Calculated properties

When Au2AgNiIn2 (C2, No. 5) (+1% biaxial strain in the (010) plane) is calculated with r²SCAN, the atomic volume is 18.4 Å3/atom. When zincblende indium monophosphide (+3.6% shear strain between [001] and [110]) is calculated with MACE-MPA-0 (machine-learned potential), the lowest optical phonon frequency at Γ (imaginary shown as negative) is 277.7 cm-1. We ran MACE-MPA-0 (machine-learned potential) on Sc2S3 (discandium trisulfide) (R-3c, No. 167) (-0.8% biaxial strain in the (11-20) plane) and found that its energy relative to the unstrained structure is 1.047 meV atom⁻¹ and its mean in-plane stress σ∥ (positive = tensile) is -0.994 GPa. When orthorhombic indium orthovanadate (-0.75% biaxial strain in the (100) plane) is calculated with r²SCAN, the atomic volume is 13.4 Å3/atom. In experiments on unstrained InVO4 (Cmcm), the volume is 13.53 Å³/atom (diffraction). We ran GGA-PBEsol on LaAsS2 (P1) (on the lattice of ScAsS2) (remark: doubtful: the gap is so narrow that the bands may be crossed or inverted) and found that its calculated electronic band gap is 0.02 eV. When SrAuSi (P63/mmc, No. 194) is calculated with MACE-MPA-0 (machine-learned potential), the VRH shear modulus G is 29.20 GPa, the VRH Young's modulus is 74.16 GPa, the C11 is 108.1 GPa, the C12 is 43.57 GPa, the C13 is 32.93 GPa and the C33 is 66.08 GPa. When KAuF6 (potassium hexafluoroaurate(V)) (R-3, No. 148) is calculated with BEEF-vdW, the lowest optical phonon frequency at Γ (imaginary shown as negative) is 68.20 cm-1. We ran HSE on FeCd2Ag (P4/mmm) (+3% biaxial strain in the (001) plane) and found that its calculated electronic band gap is 0.00 eV. We ran PET-OMat-S (machine-learned potential) on Mo2VSi6 (C222) and found that its heat of formation is -0.47 eV/atom. When TiFeCo3Au (R3m) is calculated with EAM (force field), the transverse sound velocity vt of the polycrystalline aggregate is 2.562 km/s and the Debye characteristic temperature from elastic data is 362.2 K. We ran GGA-PBEsol on Sn2CAs4 (Aea2, No. 41) and found that its Debye characteristic temperature from elastic data is 139.3 K. We ran r²SCAN on KInSTe (Cc, No. 9) and found that its conduction-band effective mass is 0.32 m0. We ran GGA-PBEsol on FeAl (iron monoaluminide) (Imma, No. 74) (at 4 GPa) and found that its lowest optical phonon frequency at Γ (imaginary shown as negative) is 130.2 cm-1. We ran HISS+SOC on InAl3P2SbAs (Amm2, No. 38) (at 1.5 GPa) and found that its calculated minimum direct band gap is 0.989 eV. When Mg2CdZnSe2S2 (Cm, No. 8) is calculated with r²SCAN, the atomic volume is 24.2 Å3/atom. When RbLi2BiBr3Cl3 (P1, No. 1) (+1% biaxial strain in the (100) plane, other dimensions held) is calculated with r²SCAN, the static dielectric constant is 10.0. We ran r²SCAN on NaLiMg2B2N4 (C222, No. 21) and found that its mean separation ⟨d⟩ between sodium and its 4 closest neighbors is 2.246 Å. We ran r²SCAN+SOC on Sn3As2P (C2/m) (remark: doubtful: it includes the strain energy of another functional's geometry) and found that its E_mix (ref. SnP and SnAs, both C2/m) is 1.88 meV atom⁻¹. When MoCdInF6 (P312, No. 149) is calculated with vdW-DF-cx, the lowest optical phonon frequency at Γ (imaginary shown as negative) is 43.34 cm-1. When AlSeCl7 (P1, No. 1) (at 4 GPa) is calculated with r²SCAN0, the calculated minimum direct band gap is 5.015 eV. We ran HSE on CuAgB2S4 (I-4, No. 82) (+2.4% biaxial strain in the (100) plane, other dimensions held) and found that its calculated minimum direct band gap is 3.191 eV, its energy relative to the unstrained structure is 12.03 meV atom⁻¹ and its mean in-plane stress σ∥ (positive = tensile) is 5.028 GPa. When Zr3Pt2PdZn3 (P-62m, No. 189) is calculated with HSE, the electronic density of states near the Fermi level (within about 0.2 eV) is 0.518 states/eV per atom. We ran HSE on PtGeSi (P-62m) (remark: doubtful: this method may have relaxed the cell to another structure than the given one) and found that its electronic density of states near the Fermi level (within about 0.2 eV) is 0.385 states/eV per atom. We ran LDA on OsAlO4 (P21/c, No. 14) (remark: doubtful: it includes the strain energy of another functional's geometry) and found that its heat of formation is -2.20 eV/atom.